{"compound": "Y3GaO6", "space_group": "Cmc2_1", "method": "HSEsol", "theoretical VBM–CBM gap [eV]": 5.35, "experiment": "band gap = 5.49 eV (powder, UV-visible absorption)"}
{"compound": "cubic spinel zinc gallate", "system": "-0.8% uniaxial strain along [001]", "method": "HSE", "theoretical VBM–CBM gap [eV]": 4.35}
{"compound": "TiSnPtS6", "space_group": "P3m1", "system": "+0.8% biaxial strain in the (0001) plane", "method": "rev-vdW-DF2", "theoretical VBM–CBM gap [eV]": 0.16}
{"compound": "B20 manganese monosilicide", "space_group": "P2_13", "system": "-1% biaxial strain in the (110) plane", "method": "PBEsol+DMFT", "theoretical VBM–CBM gap [eV]": 0.00, "experiment": "unstrained MnSi (P213): band gap = 0 eV (a metal, no gap)"}